sulvanite-type copper tantalum sulfide (P-43m), Zn_Cu, 16.7% Zn substitution by GGA-PBEsol → a 5.462 Å, ΔV/V (per-atom volumes) 0.771 %
SnGeTi2O8 (P3) by r²SCAN → density 2.525 g/cc, mean nearest-neighbour distance 1.785 Å, a 5.700 Å, lattice parameter c 9.701 Å, average bond length from Ge to its 4 closest atoms 1.736 Å, average bond length from Sn to its 4 closest atoms 1.930 Å
orthorhombic zinc germanium dinitride (Pna21), (010) face, 13.0-Å-thick slab by GGA-PBE → surface energy per unit area 1.55 J/m^2
Co2PtPdSi2 (P-4m2), Cu_Co (site 2 of 2), 12.5% Cu substitution by GGA-PBE → N(E) within ~0.4 eV of EF 0.418 states/eV per atom
TaVO5 (Pnma), Sn_Ta, site fraction 1/4 by GGA-PBEsol (remark: doubtful) → energy of substitution 6.65 eV
MnP-type chromium(III) phosphide by GGA-PBEsol → volume per atom 11.7 Å³/atom; vs experiment: volume 12.47 Å³/atom (diffraction)
sodium yttrium sulfide (NaYS2) (R-3m), (11-20) face, 6.0-Å-thick slab by PBE0@PBE → ionisation energy 5.60 eV
Sr2HfTiO6 (P4/mmm) by GGA-PBEsol → E_form -3.36 eV atom⁻¹
alpha-PbO (P4/nmm) by r²SCAN (remark: doubtful: it includes the strain energy of another functional's geometry) → E_form -1.28 eV atom⁻¹; vs experiment: formation enthalpy -217.3 kJ/mol, or -1.126 eV/atom (litharge, 298 K)
aluminium oxide (Al2O3) (R3m), V_O^× (site 3 of 3), supercell of 35 atoms, under aluminum-rich conditions by GGA-PBEsol → energy of formation 1.79 eV
Ge3C (P3m1) by BLYP (remark: doubtful: it includes the strain energy of another functional's geometry) → E_form 0.63 eV atom⁻¹
rock-salt titanium(III) nitride (Fm-3m) by GGA-PBEsol → volume per atom 9.3 Å³/atom; vs experiment: volume 9.51 Å³/atom (diffraction)